Simulation summary

[PBE0] RbSiF5 [Pna21, no. 33]: average volume per atom = 15.3 Å3/atom
[r²SCAN+rVV10] Al3TlTe5 [I212121, no. 24]: average volume per atom = 32.7 Å3/atom
[r2SCAN] Ti2Nb3Re2Cu [R-3m]: average volume per atom = 15.8 Å3/atom
[r2SCAN] strontium iodide [Pbca, no. 61]: average volume per atom = 42.7 Å3/atom [expt.: volume 41.45 Å³/atom (diffraction)]
[r²SCAN+U] GaMnCsF6 [Imma, no. 74]: average volume per atom = 16.1 Å3/atom
[r2SCAN] Sn2Mn5Ta3 [R-3m, no. 166]: average volume per atom = 15.9 Å3/atom
[r²SCAN+U] NiFeO3 [P-1]: average volume per atom = 9.7 Å3/atom
[PBE] HgSi3Te6 [P-1, no. 2], no spin: average volume per atom = 60.5 Å3/atom